DFT results

Within r2SCANh, substitutional As on the P site in hexagonal BiO4P (P3121) (1 in every 6 substituted) is found to have a calculated max. energy gap near E_F of 5.357 eV and a calculated energy separation between the highest filled and lowest empty states of 5.357 eV. Experiment gives undoped BiO4P (phase not stated) a band gap of 3.85 eV. A neutral F interstitial in Rb2CaZnF6 (Fm-3m) (40-atom cell) was studied in HSE06, where its calculated max. energy gap near E_F equals 4.606 eV, its calculated energy separation between the highest filled and lowest empty states equals 3.179 eV, its total spin magnetic moment of the cell equals 1 μ_B and its largest atomic spin magnetic moment equals 0.522 μ_B. Within PBEsol, a neutral interstitial H atom in AsEuRbS3 (P21/c) (24 atoms/cell) is found to have a calculated max. energy gap near E_F of 0.756 eV and a calculated energy separation between the highest filled and lowest empty states of 0.000 eV. As measured, undoped AsEuRbS3 (P21/c) has a band gap of 2.0 eV. Within r2SCAN0, a neutral S vacancy (site 2 of 2) in BaCu2S2 (Pnma) (40-atom cell) is found to have a calculated max. energy gap near E_F of 2.171 eV and a calculated energy separation between the highest filled and lowest empty states of 2.171 eV. Experiment gives undoped BaCu2S2 (α, Pnma) a band gap of 2.3 eV. A neutral O interstitial in Mg3CdZn3O7 (Cm) (28-atom cell) was studied in LDA, where its calculated max. energy gap near E_F equals 1.475 eV and its calculated energy separation between the highest filled and lowest empty states equals 1.475 eV. Within r²SCAN, Mn substituting for Fe in Sr2FeAsO6 (I4/m) (1 in 4) (remark: not the ground state) is found to have a calculated max. energy gap near E_F of 0.663 eV and a calculated energy separation between the highest filled and lowest empty states of 0.663 eV. Within r2SCAN+D3(BJ), Al3Ga2In2N7 (R3m) is found to have a calculated max. energy gap near E_F of 1.183 eV and a calculated energy separation between the highest filled and lowest empty states of 1.183 eV. A neutral As-on-Ga antisite defect (site 2 of 3) in Al5As8Ga3 (Pm) (64 atoms/cell) was studied in PBEsol, where its calculated max. energy gap near E_F equals 0.464 eV and its calculated energy separation between the highest filled and lowest empty states equals 0.464 eV. Within WC, substitutional In on the Si site in O4SiZn2 (I-42d) (1 in every 4 substituted) is found to have a calculated max. energy gap near E_F of 2.109 eV and a calculated energy separation between the highest filled and lowest empty states of 0.000 eV. In experiments on undoped O4SiZn2 (willemite, R-3), the band gap is 5.4 eV. zinc-blende OZn was studied in PBEsol, where its calculated max. energy gap near E_F equals 0.590 eV and its calculated energy separation between the highest filled and lowest empty states equals 0.590 eV. Experimentally, OZn (F-43m) has a band gap of 3.27 eV (zinc blende). SrAlSiN3 (P21) was studied in LDA, where its calculated max. energy gap near E_F equals 3.220 eV and its calculated energy separation between the highest filled and lowest empty states equals 3.220 eV. Substitutional Pd on the Zr site (4-fold site) in GeO8Zr3 (I-42m) (1 in every 12 substituted) was studied in HSEsol, where its calculated max. energy gap near E_F equals 3.187 eV and its calculated energy separation between the highest filled and lowest empty states equals 3.187 eV. Within HSE06, CoCrCu2O4 (C2/m) is found to have a calculated max. energy gap near E_F of 2.616 eV, a calculated energy separation between the highest filled and lowest empty states of 2.616 eV and a largest atomic spin magnetic moment of 2.577 μ_B. Substitutional Te on the S site (4-fold site) in Bi2OS2 (Cmme) (1 in every 12 substituted) was studied in DD-r2SCANH, where its calculated max. energy gap near E_F equals 1.141 eV and its calculated energy separation between the highest filled and lowest empty states equals 1.141 eV. Experiment gives undoped Bi2OS2 (tetragonal layered, CeOBiS2 type, P4/nmm) a band gap of 0.99 eV (powder, diffuse reflectance). AgGaTe2 (I-42d) was studied in mBJ, where its calculated max. energy gap near E_F equals 1.173 eV and its calculated energy separation between the highest filled and lowest empty states equals 1.173 eV. As measured, AgGaTe2 (I-42d) has a band gap of 1.32 eV (chalcopyrite, direct). Substitutional Ru on the Al site in gahnite (Al2O4Zn) (1 in every 8 substituted) was studied in HSE06, where its calculated max. energy gap near E_F equals 2.299 eV, its calculated energy separation between the highest filled and lowest empty states equals 2.299 eV, its total spin magnetic moment of the cell equals 1 μ_B and its largest atomic spin magnetic moment equals 0.735 μ_B. As2GeTe4 (R-3m) was studied in LDA, where its calculated max. energy gap near E_F equals 0.229 eV and its calculated energy separation between the highest filled and lowest empty states equals 0.229 eV. Within PBEsol0, HfLaNO2 (I212121) is found to have a calculated max. energy gap near E_F of 4.197 eV and a calculated energy separation between the highest filled and lowest empty states of 4.197 eV. When HfLaNO2 (Pnma) is measured, the band gap is 3.35 eV. α-NbO2 (I41/a) was studied in HSE12s, where its calculated max. energy gap near E_F equals 1.571 eV and its calculated energy separation between the highest filled and lowest empty states equals 1.571 eV. Experimentally, NbO2 (I41/a) has a band gap of 0.88 eV. F2O6P2Sn (P-3) was studied in HSE06+D3(BJ), where its calculated max. energy gap near E_F equals 6.635 eV and its calculated energy separation between the highest filled and lowest empty states equals 6.635 eV. C substituting for N in Ca3GeN3 (R-3) (1 in 12) was studied in HSE06 (remark: doubtful: the run may have ended in a false, metastable or unconverged electronic or spin state), where its calculated max. energy gap near E_F equals 0.834 eV, its calculated energy separation between the highest filled and lowest empty states equals 0.000 eV, its total spin magnetic moment of the cell equals 0.251 μ_B and its largest atomic spin magnetic moment equals 0.069 μ_B. Substitutional Ti on the Nb site in Ba2LaNbO6 (R-3) (1 in every 4 substituted) was studied in PBEsol, where its calculated max. energy gap near E_F equals 3.112 eV and its calculated energy separation between the highest filled and lowest empty states equals 0.000 eV. As substituting for S (site 1 of 2) in SrB2S4 (P2/m) (1 in 16) was studied in LDA, where its calculated max. energy gap near E_F equals 1.581 eV and its calculated energy separation between the highest filled and lowest empty states equals 0.123 eV. Within PBE0+SOC, Pb3Sn2S5 (C2/m) is found to have a calculated max. energy gap near E_F of 0.545 eV and a calculated energy separation between the highest filled and lowest empty states of 0.545 eV.